Calculated properties

compound, space group, method, volume [Å³ per atom], lab value
Cu2As, P4/nmm, DFT-r2SCAN, 14.0, volume = 14.21 Å³/atom (diffraction)
nevskite (BiSe), P-3m1, PBE+D3(BJ), 29.0, BiSe (Fm-3m): volume = 26.87 Å³/atom (diffraction)